First-principles data

Within SG4, Pd₂NiSiGe₂ (P4̄m2, #115) is found to have a density of states within about 0.2 eV of the Fermi level of 0.306 states/eV per atom. Sn₄Ge₅Si₅ (R3m, #160) (+1% (0001) biaxial strain) was studied in rSCAN, where its theoretical band gap equals 0.00 eV. Within hybrid DFT (HSE06), Sr₂Cr₃As₂O₂ (I4/mmm, #139) (collinear AFM, moments changing sign from one (100) plane to the next) is found to have a largest spin moment on one atom of 3.492 μB. In the lab, Sr2Cr3As2O2 (I4/mmm) shows an ordered moment of 2.68 μB (for Cr, neutron powder diffraction). Lu₃InC (Pm3̄m, #221) ((110) biaxial strain, ε_∥ = +1.6%, ε_⊥ = 0) was studied in PET-OMat-S (machine-learned potential), where its energy relative to the unstrained cell equals 7.339 meV/atom and its mean in-plane stress, positive in tension equals 3.240 GPa. AcCuTeO₆ (P312, #149) was studied in SevenNet-l3i5 (machine-learned potential), where its volume equals 13.9 Å³/atom. ilmenite-type calcium metastannate was studied in MACE-MPA-0 (machine-learned potential), where its volume equals 13.9 Å³/atom. Measurements on it find a volume of 13.29 Å³/atom (diffraction). ordered Si₁.₅Ge₀.₅C (C222, #21) (at p = 3 GPa) was studied in DFT (r2SCAN), where its volume equals 13.1 Å³/atom. ScHfN (P-6m2) was studied in DFT-PBEsol, where its theoretical band gap equals 0.00 eV. Within PET-OMat-S (machine-learned potential), Hf3MnCo2 (P-3m1) (remark: without LO-TO splitting) is found to have a top optical phonon of 230 cm-1. Within hybrid DFT (HSE06), AgCuAl₂S₄ (I4̄2m, #121) (at p = 10 GPa) is found to have a volume of 17.9 Å³/atom. Within optB88-vdW, LaAuO₂ (Pnnm, #58) (+0.5% (010) biaxial strain) (remark: doubtful) is found to have a hole mass (harmonic mean over directions) of 1.030 m_e. Within DFT-PBEsol, ordered Cd₀.₁₂₅Zn₀.₈₇₅Se (P3m1, #156) is found to have a hole mass (harmonic mean over directions) of 0.381 m_e. Within DFT (r2SCAN), La2FeTe (R-3m) is found to have an elastic constant C12 of 28.64 GPa, an elastic constant C13 of 32.55 GPa, an elastic constant C33 of 75.34 GPa, an elastic constant C44 of 18.93 GPa, a largest spin moment on one atom of 2.428 μB and a Poisson's ratio (Hill average) of 0.352. WSiO₄ (I4₁md, #109) (Imm2 ordering) was studied in CHGNet 0.3.0 (machine-learned potential), where its volume equals 10.2 Å³/atom. Ti₂Mg₃Al₃ (Pmmm, #47) was studied in MACE-MPA-0 (machine-learned potential) (remark: without LO-TO splitting), where its top optical phonon equals 322 cm-1. Hf₆Bi₂P (P6̄2m, #189) was studied in DFT (r2SCAN), where its energy of formation equals -0.47 eV/atom. Within DFT-PBEsol, WV₂C (Cmcm, #63) (+2% uniaxial deformation along [100]) is found to have a density of states within about 0.2 eV of the Fermi level of 0.482 states/eV per atom, an energy relative to the unstrained cell of 4.771 meV/atom and a uniaxial stress, positive in tension of 6.999 GPa. EuMg₅ (C2/m, #12) was studied in HSE12s, where its volume equals 26.9 Å³/atom. As measured, EuMg5 (P63/mmc) has a volume of 28.07 Å³/atom (diffraction). Within DFT-PBEsol, Ni5CuGa4 (P4/mmm) (-2.4% biaxial strain in the (001) plane, other dimensions held) is found to have a density of states within about 0.2 eV of the Fermi level of 0.448 states/eV per atom and a mean in-plane stress, positive in tension of -9.950 GPa. Within hybrid DFT (HSE06), TaMn₂Ga (P4/mmm, #123) is found to have a density of states within about 0.2 eV of the Fermi level of 0.387 states/eV per atom, a spin polarisation near the Fermi level of -2.09 % and a largest spin moment on one atom of 3.428 μB. MoO3-II (P21/m) (-1.5% biaxial strain in the (001) plane, other dimensions held) was studied in MS-B86bl, where its onset of strong absorption (10 per μm) equals 3.202 eV, its reflectance at 589 nm equals 22.03 %, its refractive index at 589 nm equals 2.769, its extinction coefficient at 589 nm equals 0.000, its refractive index at 193 nm equals 1.554 and its extinction coefficient at 193 nm equals 1.255. As measured, unstrained MoO3 (Pnma) has a refractive index of 2.3. Within AM05, La3FeAl2O9 (Cmmm) (+1.6% uniaxial strain along [010]) is found to have a density of states within about 0.4 eV of the Fermi level of 0.180 states/eV per atom, a spin polarisation near the Fermi level of -45.19 % and a largest spin moment on one atom of 3.389 μB. Within PBEsol+DMFT, Cs₂NaNbOF₅ (I4mm, #107) (+0.5% uniaxial deformation along [110]) is found to have a largest lasting moment of a d shell in the paramagnet of 0.976 μB and a largest instantaneous moment of a d shell of 1.471 μB. epsilon-tellurium(IV) iodide (+0.75% uniaxial deformation along [001]) was studied in r2SCAN+D3(BJ), where its mean electron mass equals 1.11 m_e. Ce2ZnNiN (P4/mmm) was studied in DFT-PBEsol, where its volume equals 17.7 Å³/atom. C₂H₂N₂O (Pnma, #62) (at p = 2 GPa) was studied in HSE06+D3, where its change in volume equals -11.63 %. Within DFT (r2SCAN), PtNi₂Cu₃ (Amm2, #38) is found to have a lattice constant a of 4.198 Å, a lattice constant b of 2.605 Å, a lattice constant c of 13.06 Å, a density of 11.70 g/cm³, a mean distance to the nearest neighbour of 2.479 Å and a shortest distance from Pt to its first shell of neighbours of 2.581 Å. Within vdW-DF2, LiSr2CuO4 (P4/mmm) (on the lattice of LiSr2AgO4) is found to have a bulk modulus of 67 GPa. Pb4SnSTe4 (I4/mmm) (-2.4% uniaxial strain along [001]) was studied in DFT (r2SCAN), where its volume equals 32.4 Å³/atom. Pd₂CuGa (P4/mmm, #123) was studied in PET-OMat-S (machine-learned potential), where its volume equals 14.2 Å³/atom. zirconium monoboride (ZrB) (Pnma, #62) was studied in MS-B86bl, where its volume equals 13.6 Å³/atom. Within SCAN, Ti₂VPtN (P4/mmm, #123) (remark: doubtful: it includes the strain energy of another functional's geometry) is found to have an energy of formation of -1.32 eV/atom.